Calculated properties

PbGeSi₃ in R3m was studied in HSE06, where its cell volume per atom equals 24.1 A^3/atom.
Within HSE06, CuAl2-type Ta₂Ni is found to have a cell volume per atom of 15.4 A^3/atom. As measured, Ta2Ni (I4/mcm) has a volume of 15.55 Å³/atom (diffraction).
YRuGa₅ in P4/mmm was studied in HSE06, where its cell volume per atom equals 18.1 A^3/atom.
Y₃InO in Pm3̄m was studied in HISS, where its cell volume per atom equals 21.6 A^3/atom.
Within PBEsol, Sr₂RuN₂ in I4/mmm is found to have a cell volume per atom of 18.7 A^3/atom.
Nb₂TiSnS₈ in P1̄ was studied in rev-vdW-DF2, where its cell volume per atom equals 20.8 A^3/atom.
Within PET-OMat-S (machine-learned potential), rock-salt SrSe in Fm-3m is found to have a cell volume per atom of 31.3 A^3/atom. When it is measured, the volume is 30.23 Å³/atom (diffraction).
Within vdW-DF, SrCa3Pb6Ga2 in R3m is found to have a cell volume per atom of 33.1 A^3/atom.